DFT results

crystal; space group; system; method; largest single-site spin moment (m_max) [μ_B]; lab value
rhombohedral BFO; R3c; under biaxial strain of +1.5% in the (0001) plane; PBE+U; 4.132; BiFeO3 (R3c): ordered moment = 3.9 μB (for Fe, give or take 0.2, including the spin that spreads onto neighbouring oxygen, at 5 K, by inelastic neutron scattering, on a single crystal)